When a 2D form of Bi3S2SbTe4 (space group Cm) (2 ML) is calculated with r2SCAN+D3(BJ), the energy of cleavage is 0.34 J/m2.
When the CNTi2 (11-20) surface (space group R-3m) (6.0 Å slab) is calculated with DFT (LDA), the E_surf is 3.71 J/m2.
We ran MACE-MPA-0+D3(BJ) (machine-learned potential) on the Al4GaSb5 (11-20) surface (space group R3m) (8.7 Å slab) and found that its E_surf is 0.71 J/m2.
We ran DFT-PBE on LiMg5 (space group P-62m) and found that its N(E) within ~0.4 eV of EF is 0.363 states/eV per atom, its direction-averaged ωp is 6.172 eV, its intraband plasma energy for polarisation parallel to the basal plane is 5.982 eV, its ρ0λ averaged over transport directions is 12.46 10⁻¹⁶ Ω m², its basal-plane ρλ is 13.31 10⁻¹⁶ Ω m² and its enthalpy of mixing ΔH_mix with respect to pure P63/mmc magnesium and P63/mmc lithium is -29.33 meV per atom.
When the LaRu2Si2 (100) surface (space group I4/mmm) (6.3 Å slab) is calculated with DFT-r2SCAN, the work function Φ is 4.11 eV.
When a neutral As vacancy (site 4 of 6) in InGa3Al2As6 (space group P3m1) (36-atom cell, from the pure elements) is calculated with DFT-PBE (remark: doubtful), the formation energy E_f is 3.03 eV.
We ran DFT-PBEsol on AlAsInP (space group P3m1) and found that its cell parameter a is 4.064 angstrom and its unit cell dimension c is 6.726 angstrom.
When the (110) surface of 3C-SiC (space group F-43m) (7.7 Å film, hydrogen-capped) is calculated with DFT-PBE, the CBM depth below vacuum is 3.03 eV.
When HfTiO4 (hafnium titanate) (space group I-4m2) is calculated with DFT-HSE06, the computed direct gap Eg,dir is 3.984 eV.
When Sr3Zr2SnO9 (space group Cmmm) is calculated with TPSS, the computed electronic band gap is 4.00 eV.
We ran DFT-PBEsol on the neutral sulfur vacancy in a sheet of MoSSe (36-atom host supercell) (remark: doubtful) and found that its CBM depth below vacuum is 4.83 eV.
We ran PBE+D3(BJ) on a sheet of Fe2SeTe (space group P4/nmm) (3 layers) and found that its magnetic moment is 0.94 μB/atom.
We ran rev-vdW-DF2 on a 2D form of O2PbSn (space group Pmma) (2 ML) and found that its valence band maximum below the vacuum level is 4.45 eV.
When a neutral Ge vacancy in Ge3Si3N8 (space group R3) (28-atom cell, from the pure elements) is calculated with DFT-PBEsol, the formation energy E_f is 8.49 eV.
When the chalcopyrite silver indium ditelluride (110) surface (4.6 Å slab) is calculated with DFT-PBEsol, the CBM depth below vacuum is 3.96 eV.
When germanium-site gallium (next to 3 Ge and 1 Si) in C2Ge5Si (space group P3m1) (1 in every 20 substituted) is calculated with DFT-PBEsol, the N(E) within ~0.4 eV of EF is 0.154 states/eV per atom.
When a neutral aluminum-on-molybdenum antisite (next to 12 Al) in Al5CuMo2 (space group P4/mmm) (32-atom simulation cell, with respect to the elemental phases) is calculated with DFT-PBEsol (remark: doubtful: it includes the strain energy of another functional's geometry), the formation energy E_f is 1.89 eV.
When a 2D form of brucite (H2MgO2) (2 ML) is calculated with HSE06@PBE, the computed direct gap Eg,dir is 5.050 eV.
We ran DFT-PBEsol on the (101) face of LiMgN (lithium magnesium nitride) (space group P4_2/mmc) (8.6 Å slab) and found that its mean nearest-neighbour distance is 2.083 angstrom, its film thickness measured between the outermost atomic centers is 7.241 angstrom and its minimum nearest-neighbour distance is 2.040 angstrom.
When molybdenum-site niobium in MoW (space group Cmmm) (with 6.25% niobium) is calculated with vdW-DF-C09, the N(E) within ~0.4 eV of EF is 0.535 states/eV per atom.
When aluminum-site tin (site 2 of 2) in Al2GaP3 (space group P3m1) (1 in every 8 substituted) is calculated with DFT-PBE (remark: doubtful), the net spin magnetic moment per cell is 0.301 μ_B and the largest atomic spin magnetic moment is 0.040 μ_B.
We ran optB88-vdW on the neutral indium vacancy (next to 10 In and 2 Sn) in In5Sn (space group R32) (+2% biaxial (0001) strain, 24-atom supercell, Sn-rich conditions) (remark: doubtful: it includes the strain energy of another functional's geometry) and found that its formation energy E_f is 0.17 eV.
When Ga2AlP2Sb (space group P3m1) is calculated with DFT-PBEsol, the cell parameter a is 4.015 angstrom and the unit cell dimension c is 9.835 angstrom.
When the As4GaIn3 (11-20) surface (space group R3m) (4.3 Å slab) is calculated with HSE06+D3(BJ)-ATM, the computed electronic band gap is 2.12 eV. As measured, bulk In0.75Ga0.25As (alloy, F-43m) has a band gap of 0.57 eV (12 K, band-to-band photoluminescence peak).